When V$_{2}$Be$_{2}$SiB [No. 63] is calculated with r2SCAN meta-GGA, the cell volume per atom is 10 A^3/atom. Experiment gives Eu2SiO4 (Pnma) a volume of 14.10 Å³/atom (diffraction). When Eu$_{2}$SiO$_{4}$ [No. 139] is calculated with the learned potential PET-OMATPES, at its own relaxed structure and not DFT's, the mean atomic volume of the MLFF-optimized structure is 11.82 A^3/atom, the MLIP formation energy (MLIP-relaxed structures) is -3.044 eV per atom and the MLIP energy above competing phases (MLIP-relaxed structures) is 131 meV/atom. When U$_{3}$Ni$_{4}$Ge$_{4}$ [No. 71] is calculated with r2SCAN meta-GGA, the largest atom-resolved magnetic moment is 2.30 μ_B, the magnetization is 0.00 T, the absolute value of the spin polarization at E$_{F}$ is 0.0 % and the energy change from FM to the most stable non-FM ordering is -20 meV per magnetic atom. We ran r2SCAN meta-GGA on K3CrMn2P3 [C2/m] and found that its cell volume per atom is 23 A^3/atom. When Sr2ZrO4 [Cmce] is calculated with r2SCAN meta-GGA, the magnetic moment per atom is 0.0 μB/atom. We ran r2SCAN+U on Fe2VSb3O12 [I41md] and found that its formation energy per atom is -1.8 eV per atom. We ran LDA against the same mixture on CaNi$_{3}$O$_{6}$ [No. 12] (compare: mixture) and found that its LDA decomposition energy (compound minus competing-phase mixture) is 15 meV/atom. When rock-salt LuSe [No. 225] is calculated with DFT (PBE), the ρ is 9.41 g cm⁻³, the E$_{hull}$ (compound itself excluded from the hull) is -14 meV/atom, the cohesive energy is 4.92 eV per atom and the DOS at E$_{F}$ is 0.50 per eV per atom. When TaNiB2 (phase not stated) is measured, the density is 10.1 g/cm³. We ran r2SCAN meta-GGA on TaNiB$_{2}$ [No. 62] and found that its ρ is 11.46 g cm⁻³, its cohesive energy is 6.92 eV per atom and its DOS at E$_{F}$ is 0.21 per eV per atom. We ran r2SCAN meta-GGA on VMo2N3 [P63/mmc] and found that its formation energy per atom is -0.7 eV per atom. Experimentally, PbSe (NaCl type, Fm-3m) has a formation enthalpy of -23.8 kcal/mol, or -0.516 eV/atom (298 K). When PbSe [No. 12] is calculated with DFT (PBE), the formation energy per atom is -0.5 eV per atom. We ran r2SCAN meta-GGA on ScAlC [No. 129] and found that its magnetic moment per atom is 0.0 μB/atom.